Simulation summary

K3Ti2F9 (potassium titanium fluoride) [No. 8] / r2SCAN+U / mean atomic volume 16 Å3/atom
CsMgAs (cesium magnesium arsenide) [No. 194] / r2SCAN+rVV10 / mean atomic volume 34 Å3/atom
HfAg [P4/nmm] / r²SCAN / mean atomic volume 19 Å3/atom
AcNpO4 (actinium neptunium oxide) [No. 15] / r²SCAN / mean atomic volume 16 Å3/atom
Ra2MgMoO6 (radium magnesium molybdenum oxide) [No. 186] / r2SCAN+rVV10 / mean atomic volume 14 Å3/atom
MgMoO4 (magnesium molybdenum oxide) [No. 216] / HSE / mean atomic volume 26 Å3/atom [experiment: MgMoO4 (C2/m): volume = 13.23 Å³/atom (293 K, diffraction)]
BC8N [Pm] / r2SCAN+rVV10 / mean atomic volume 9 Å3/atom
V4LiOF7 [No. 99] / r2SCAN+U / mean atomic volume 12 Å3/atom
NaLaS2 (sodium lanthanum sulfide) [No. 164] / r²SCAN / mean atomic volume 26 Å3/atom
Be3BN3 [P63/mmc] / r²SCAN / mean atomic volume 8 Å3/atom
MnHfF6 (manganese hafnium fluoride) [No. 225] / r²SCAN / mean atomic volume 17 Å3/atom
Ti2MoN3 (titanium molybdenum nitride) [No. 189] / r²SCAN / mean atomic volume 10 Å3/atom
LiAlC (lithium aluminum carbide) [No. 186] / r2SCAN+rVV10 / mean atomic volume 10 Å3/atom
Zr2CoS [P21/m], no spin / r²SCAN / mean atomic volume 16 Å3/atom
ZnInAlTe4 (zinc indium aluminum telluride) [No. 82] / r2SCAN+rVV10 / mean atomic volume 32 Å3/atom
CsCuI2 (cesium copper iodide) [No. 119] / r²SCAN / mean atomic volume 37 Å3/atom
intermetallic SrSn4 [No. 63] / GGA-PBE / mean atomic volume 30 Å3/atom [experiment: volume = 28.32 Å³/atom (293 K, diffraction)]
GdNiAs (gadolinium nickel arsenide) [No. 194] / GGA-PBE / mean atomic volume 19 Å3/atom
LaIr5B4 (lanthanum iridium boride) [No. 10] / GGA-PBE / mean atomic volume 13 Å3/atom
IrTeO6 [R-3] / r²SCAN / mean atomic volume 11 Å3/atom
LiNi3H4 (lithium nickel hydride) [No. 221] / r²SCAN / mean atomic volume 6 Å3/atom
Li2MgI4 (lithium magnesium iodide) [No. 82] / r2SCAN+rVV10 / mean atomic volume 35 Å3/atom
IrAsI [P-3m1] / r2SCAN+D3 / mean atomic volume 24 Å3/atom
Nb2VS4 [Pc] / r2SCAN+rVV10 / mean atomic volume 17 Å3/atom